First-principles data

r2SCAN gives Lu₂TaNbO₈ (space group No. 5) a harmonic average of the effective mass of holes over crystal directions of 1.800 m_0 and a LuTaO₄–LuNbO₄ mixing energy (C2/c endmembers as reference) of 0.264 meV/atom. HSE06 predicts that Ag replacing Hg (next to 2 Se and 2 Te) in Cd₃Hg₂Se₄Te (space group No. 1) (1 in 6) (remark: doubtful: it includes the strain energy of another functional's geometry) has an energy of substitution of 0.98 eV. HSE06 gives a ScZrPtPd(110) slab (space group No. 216) (4.6 Å film) (remark: doubtful: it includes the strain energy of another functional's geometry) a γ_surf of 1.26 J/m2. PBEsol gives the (11-20) surface of InSn (space group P-6m2) (19.4 Å film) (remark: doubtful: the cells may differ in a second way, such as a distortion that only some of them made, so their differences needn't come from the stated change) a WF of 4.00 eV. HSE06 gives In₂Sn₂O₇ (space group No. 12) a V/N of 14.9 Å³/atom. LDA predicts that Y₅Ni₂Sn (space group No. 69) has a D(E) averaged from about 0.4 eV below to about 0.4 eV above EF of 1.090 states/eV per atom. HSE06 gives Mn substituting for Ti in TiAl2 (space group P63/mmc) (1 in 12) (remark: doubtful: the cells may be in different spin or electronic states, so their differences needn't come from the stated change) a D(E) averaged from about 0.4 eV below to about 0.4 eV above EF of 0.235 states/eV per atom. HSE06 predicts that Th₇Te₁₂ (space group No. 174) has a D(E) averaged from about 0.4 eV below to about 0.4 eV above EF of 0.254 states/eV per atom. When NiMoO4 (P2/c) is measured, the band gap is 1.7 eV (polycrystal, 295 K, optical reflectance edge). When NiMoO4 (C2/m) is measured, the ordered moment is 1.45 μB (for Ni, 1.5 K, neutron powder diffraction). HSE06 gives wolframite-type NiMoO₄ (space group No. 13) (remark: not the ground state) a theoretical widest DOS gap near the Fermi level EF of 3.105 eV, a theoretical energy separation between the highest filled and lowest empty states of 3.105 eV and a largest local spin magnetic moment μ_spin of 1.746 μB. optB86b-vdW gives an Y₂SiSe(112̄0) slab (space group No. 166) (12.1 Å film) a D(E) averaged from about 0.2 eV below to about 0.2 eV above EF of 0.391 states/eV per atom. HSE06+D3(BJ) gives a two-dimensional (2D) nanosheet of ZrTi₂Sn₂S₁₀ (space group No. 12) (2 layers) an ionisation energy of 7.04 eV. HSE06 predicts that KBiSSe (space group No. 160) has a theoretical widest DOS gap near the Fermi level EF of 1.913 eV and a theoretical energy separation between the highest filled and lowest empty states of 1.913 eV. rev-vdW-DF2 gives Hf₂ZrTiSe₈ (space group No. 3) a D(E) averaged from about 0.4 eV below to about 0.4 eV above EF of 0.238 states/eV per atom. OFR2 predicts that Sn replacing Zr in Zr₂Ti₂VN₅ (space group No. 166) (1 in 8) (remark: doubtful: it includes the strain energy of another functional's geometry) has an energy of substitution of 6.30 eV. HSE06 predicts that Sb substituting for Se in CuIn5S4Se4 (space group P-42m) (1 in 8) (remark: doubtful: it includes the strain energy of another functional's geometry) has an energy of substitution of 2.08 eV. r²SCAN+SOC predicts that a neutral Ta vacancy (site 2 of 3) in HfTa5C6 (space group P-3m1) (48-atom cell, from the pure elements) (remark: doubtful: it includes the strain energy of another functional's geometry) has a formation energy E_f of 4.03 eV. BEEF-vdW predicts that P replacing S (next to 2 Hf and 1 Sb) in a sheet of HfSbS₄ (1 in 24) has a D(E) averaged from about 0.4 eV below to about 0.4 eV above EF of 0.267 states/eV per atom. HSE06 predicts that Cl replacing S in Y₂S₂Se (space group No. 71) (1 in 14) (remark: doubtful: it includes the strain energy of another functional's geometry) has an energy of substitution of 0.74 eV. PET-OMAD-S (machine-learned potential) gives Ge replacing Al in NbAuAl (space group No. 187) (1 in 12) an energy of substitution of 0.40 eV. MS0 predicts that the (100) surface of YZrAs (space group P4/nmm) (4.1 Å film) (remark: doubtful: it includes the strain energy of another functional's geometry) has a γ_surf of 1.39 J/m2. r2SCAN gives a MgAl₂B₆(101̄0) slab (space group No. 191) (4.5 Å film) a D(E) averaged from about 0.2 eV below to about 0.2 eV above EF of 0.338 states/eV per atom. HSE06 gives SrLaO₄ (space group No. 12) a V/N of 16.8 Å³/atom. LDA predicts that a (100) film of CrP (about 9 Å thick, with Mo for the outermost Cr) has a WF of 5.19 eV. SCAN+rVV10 predicts that a MgNiP(100) slab (space group No. 129) (11.3 Å film) has a theoretical energy band gap of 0.00 eV. HSE06 gives a Mn₂Ni₄Zn₃(100) slab (space group No. 12) (11.2 Å film) a magnetic moment per atom of 1.12 μB/atom. GAM predicts that BaCoSi (space group No. 129) has a magnetic moment per atom of 0.10 μB/atom. r2SCAN gives a Ca₃PdAl₃Ge₂(101̄0) slab (space group No. 189) (18.0 Å film) a γ_surf of 1.10 J/m2. PBEsol predicts that the neutral Zr self-interstitial in Mg₃Hf₃Zr (space group No. 176) (28-atom cell) has a D(E) averaged from about 0.4 eV below to about 0.4 eV above EF of 0.792 states/eV per atom. HSE06 gives Pt₄GaSi (space group No. 123) a D(E) averaged from about 0.4 eV below to about 0.4 eV above EF of 0.136 states/eV per atom. Measurements on bulk ZnAs2 (P21/c) find a band gap of 0.92 eV. HSE12 gives a monoclinic ZnAs₂(001) slab (7.8 Å film) a theoretical lowest direct bandgap of 1.624 eV. EAM (force field) predicts that Ag3Cu2Al2 (space group R3m) has an elastic modulus C44 of 33.00 GPa, a ν (Hill average) of 0.359, a polycrystalline longitudinal sound velocity of 4.710 km s⁻¹, an isotropic aggregate VS of 2.207 km s⁻¹ and a ΘD (elastic) of 296.0 K. WC predicts that Sn replacing Ge (site 1 of 2) in Ba₄Ge₂O (space group No. 11) (1 in 8) has a D(E) averaged from about 0.4 eV below to about 0.4 eV above EF of 0.341 states/eV per atom.